| compound | space group | case | functional | remark | average volume per atom [A^3/atom] | experiment |
|---|---|---|---|---|---|---|
| ZrW2MoN4 | P2/m, No. 10 | (001) in-plane biaxial strain of -3% | PET-OMAD-S (machine-learned potential) | - | 9.9 | - |
| SiSn | Fmmm, No. 69 | (010) in-plane biaxial strain of -3.6% | AM05 | - | 27.6 | - |
| AgCuO4 | Amm2, No. 38 | - | PET-MAD-S 1.6 (machine-learned potential) | - | 10.6 | - |
| TaNbCN | Pm, No. 6 | uniaxially strained by -3% along [100] | PBE | - | 13.6 | - |
| face-centered cubic Pd | - | under an applied pressure of 5 GPa | PBEsol | - | 14.2 | Pd (Fm-3m) at ambient pressure: volume = 14.71 Å³/atom (diffraction) |
| cubic perovskite CsCaCl3 | Pm-3m, No. 221 | (110) in-plane biaxial strain of -1.5% | LDA | - | 28.3 | - |
| fluorite-type CoSi2 | - | - | r2SCAN | - | 12.5 | volume = 12.87 Å³/atom (diffraction) |
| CrCuO2 | R-3m, No. 166 | under an applied pressure of 10 GPa | PBEsol | - | 10.2 | CrCuO2 (R-3m) at ambient pressure: volume = 10.91 Å³/atom (diffraction) |
| Pt3SSe5 | P3m1, No. 156 | - | rev-vdW-DF2 | - | 20.0 | - |
| Al2B4N3Sb3 | Amm2, No. 38 | - | LDA | - | 15.6 | - |
| Ba2CoWS6 | Fm-3m, No. 225 | under an applied pressure of 8 GPa | AM05 | - | 19.0 | - |
| BaSnP2O8 | C2/m | - | vdW-DF-C09 | - | 13.7 | volume = 14.13 Å³/atom (293 K, diffraction) |
| Pb2Si6C5Ge3 | P3m1, No. 156 | - | GFN1-xTB (tight binding) | - | 16.7 | - |
| Co3O4 | Fd-3m, No. 227 | - | PBEsol | not the ground state | 9.1 | volume = 9.43 Å³/atom (301 K, diffraction) |
| Pb2CoCdO4 | P4/mmm, No. 123 | - | rVV10 | doubtful | 15.9 | - |
| ScLuO3 | R-3c, No. 167 | - | PBEsol | - | 13.2 | - |